Formula  Symmetry  System  Method  Calculated minimum vertical band gap [eV]  experiment
ordered GaP0.25As0.75  No. 160  -  HSE03  1.132  GaP0.25As0.75 (alloy, F-43m): band gap = 1.72 eV (film, photoluminescence)
1T-HfS2  -  (0001) plane strained biaxially by +2.4%  HSE06@PBE  2.778  -